DFT results

At the r²SCAN level, CeAgO (P4/nmm, No. 129) shows a density of states within about 0.2 eV of the Fermi energy of 0.741 states/eV per atom, a spin polarization around the Fermi energy of 83.67 % and a largest local spin magnetic moment μ_spin of 0.799 Bohr magnetons.

At the rVV10 level, NbIn2 (P4/mmm, No. 123) shows a density of states within about 0.2 eV of the Fermi energy of 0.421 states/eV per atom and an average v_F of 5.450 10⁵ m/s.

According to r²SCAN, TaNbV4 (F-43m, No. 216) (remark: doubtful: the average over energy may be far from the value at the Fermi level itself, and can even change the other way) has a density of states within about 0.2 eV of the Fermi energy of 1.581 states/eV per atom.

At the r²SCAN level, fergusonite LaNbO4 (C2/c, No. 15) (under uniaxial strain of -0.8% in the [001] direction) shows a lowest zone-centre optic mode frequency (negative when imaginary) of 98.13 cm^-1, a ⟨ε_∞⟩ of 4.437 and a zero-frequency electronic refractive index (directional average) of 2.106. In the lab, unstrained LaNbO4 (fergusonite, C2/c) shows a refractive index of 2.187 (single crystal, greatest principal value).

At the AM05 level, V4GaGeC2 (P-6m2, No. 187) shows a ΔH_f of -0.59 eV atom⁻¹.

At the LDA level, Zn4Te3Se (P-43m) shows a highest Γ-point phonon frequency of the simulation cell of 200.8 cm^-1 and an alloy formation enthalpy from the F-43m parent compounds ZnTe and ZnSe of 17.37 meV atom⁻¹.

At the AM05 level, SrMgIn2Zn2 (P-3m1, No. 164) (in the SrMgAg2Zn2 lattice) shows a density of states within about 0.2 eV of the Fermi energy of 0.362 states/eV per atom.

At the rVV10 level, VSn2Se4Te2 (C2/m, No. 12) (remark: not the ground state) shows a ΔH_f of -0.29 eV atom⁻¹.

At the r²SCAN level, KLaS2 (R-3m, No. 166) shows a V/N of 29.2 Å³/atom. Measurements on it find a volume of 28.79 Å³/atom (300 K, diffraction).

At the r²SCAN level, BiSbO4 (I41/a, No. 88) shows a computed band-gap energy of 2.90 eV.

According to PET-OMat-S (machine-learned potential), Ca2Ni (I4/mcm, No. 140) has a ΔH_f of -0.06 eV atom⁻¹.

According to HSE, PdPt2Bi2 (R-3m, No. 166) (biaxial ε_∥ = -2%, (0001) plane) has a V/N of 20.8 Å³/atom.

At the AM05 level, MoRu (P4/nmm) shows a computed band-gap energy of 0.00 eV. Measurements on Mo0.5Ru0.5 (alloy) find a band gap of 0 eV (a metal, no gap).

At the N12-SX level, As4S3O (P1, No. 1) (biaxial ε_∥ = +1.5%, (001) plane) shows a computed band-gap energy of 0.99 eV.

At the r2SCAN+D3(BJ)-ATM level, foordite (SnNb2O6) (biaxial ε_∥ = -3%, (001) plane) shows a ⟨ε_∞⟩ of 6.379 and a zero-frequency electronic refractive index (directional average) of 2.526.

According to MACE-MPA-0 (machine-learned potential), Ni3Al2Sn (P-3m1, No. 164) (remark: without LO-TO splitting) has a highest Γ-point phonon frequency of 285 cm^-1.

At the r2SCAN+SOC level, BaMg2Cu2 (I4/mmm, No. 139) shows a density of states within about 0.2 eV of the Fermi energy of 0.541 states/eV per atom.

According to HSE, TiNbCu3Al (Amm2, No. 38) (in the TiNbRu3Al lattice) has a computed band-gap energy of 0.00 eV.

According to r²SCAN, Ag2Pt5 (I4/mmm, No. 139) has a ΔH_f of -0.01 eV atom⁻¹.

At the HISS+SOC level, Y3H3I2ClBr3 (Cm, No. 8) (in the Ac3H3I2ClBr3 lattice) shows a computed minimum vertical band gap of 4.668 eV.

According to r²SCAN, Cs5CuO2Te (P4/mmm, No. 123) (under an applied pressure of 0.5 GPa) (remark: doubtful) has a ⟨ε_∞⟩ of 3.537 and a zero-frequency electronic refractive index (directional average) of 1.881.

According to r²SCAN, TiMnIr8 (P4/m, No. 83) has a magnetic moment per atom of 0.34 μ_B/atom.

At the TPSSh level, h-MgO (biaxial ε_∥ = +0.75%, (11-20) plane) shows a computed minimum vertical band gap of 4.289 eV, a strain energy per atom of 0.789 meV atom⁻¹ and an average in-plane stress (tensile positive) of 1.426 GPa. As measured, unstrained MgO (Fm-3m) has a band gap of 7.83 eV.

According to GGA-PBEsol, Ag2CuNbTe4 (P-42m, No. 111) has a V/N of 28.9 Å³/atom.